DFT results

## La2CuNiO5 in C2/m
r2SCAN meta-GGA results
site magnetic moment (max.): 1.47 Bohr magnetons
volume magnetization μ_0M: 0.00 T
energy by which FM order is favored over the best competing order: -97.8 meV per magnetic atom

## PrAsS in Pnma, no spin
DFT (PBE) results
formation energy: -1.6 eV atom⁻¹

## GaYF₆ in Fm-3m
r2SCAN0 results
calculated energy gap: 10.4 eV

## α-SrGeO₃
r2SCAN meta-GGA results
calculated minimum direct band gap: 4.18 eV
experimental value: SrGeO3 (cubic perovskite, Pm-3m): smallest direct gap 3.5 eV